DFT results

formula & space group & system & theory & remark & result & experiment \\
\hline
Ru2MnGe & Fm-3m & - & LDA & - & E$_{f}$ -0.2 eV atom⁻¹ & - \\
Sr-åkermanite (distrontium magnesium disilicate) & - & - & LAK & - & volume per atom 14 A^3/atom & volume = 13.81 Å³/atom (293 K, diffraction) \\
defect chalcopyrite mercury gallium sulfide & I-4 & - & B3LYP & - & calculated band gap 2.7 eV & band gap = 2.84 eV (single crystal, photoelectric measurements) \\
SrB4O7 & Pmn21 & - & r²SCAN & - & calculated band gap 8.0 eV & optical gap = 10.33 eV (orthorhombic Pmn21, optical absorption edge) \\
antifluorite dimagnesium germanide & - & - & GGA-PBE & - & shear modulus of a randomly oriented polycrystal 42.5 GPa; aggregate Young's modulus 99.2 GPa; orientation-averaged Poisson's ratio 0.168; C$_{11}$ 108 GPa; C$_{12}$ 20.8 GPa; C$_{13}$ 20.8 GPa & shear modulus = 46.8 GPa (Voigt average from measured stiffnesses), C11 = 118 GPa (single crystal, 298 K, adiabatic), C12 = 23 GPa (single crystal, 298 K, adiabatic) \\
titanic chloride & P2$_{1}$/c & - & r2SCANh & - & a-axis length 9.924 Å; b-axis length 6.635 Å; c lattice constant 9.946 Å; unit cell parameter beta 102.04 deg & - \\
Sm$_{2}$Ti$_{2}$O$_{5}$S$_{2}$ & I4/mmm & - & revPBE & - & E$_{f}$ -2.8 eV atom⁻¹ & - \\
Cs$_{2}$Hg$_{6}$S$_{7}$ & P4$_{2}$nm & - & rev-vdW-DF2 & - & volume per atom 28 A^3/atom & volume = 27.62 Å³/atom (215 K, diffraction) \\
K2CuNbS4 & Fddd & - & r2SCANh & - & calculated minimum direct band gap 3.10 eV & - \\
zinc-blende gallium monoarsenide & F-43m & - & r2SCAN0 & - & calculated minimum direct band gap 2.32 eV & band gap = 1.42 eV (zincblende, 297 K, earlier measurement quoted from literature) \\
wolframite-type manganese tungsten oxide & - & r2SCAN+U relaxed structure & HISS & - & calculated band gap 4.1 eV & - \\
Cs2MgSn3Se8 & P212121 & - & BEEF-vdW & - & volume per atom 38 A^3/atom & volume = 33.29 Å³/atom (293 K, diffraction) \\
niobium(V) fluoride & C2/m & - & PBE0 & it relaxed far from the starting structure & a-axis length 10.426 Å; b-axis length 15.124 Å; c lattice constant 5.852 Å; unit cell parameter beta 91.90 deg & a = 9.627, b = 14.456, c = 5.128 Å (293 K, powder XRD, on the paper's own axes) \\
Y$_{2}$Fe$_{14}$B & P4$_{2}$/mnm & - & r²SCAN & - & a-axis length 8.730 Å; c lattice constant 11.988 Å & a = 8.761, c = 12.032 Å (300 K) \\
Ba2GaSe4 & P21/c & on the r2SCAN+rVV10 structure & HISS & - & calculated band gap 2.2 eV & band gap = 1.63 eV (UV/vis/NIR diffuse reflectance) \\
scheelite-type SrMoO4 & I41/a & - & r²SCAN & the highest of several in any direction & long-wavelength LO phonon frequency ω$_{LO}$ 918 cm-1 & - \\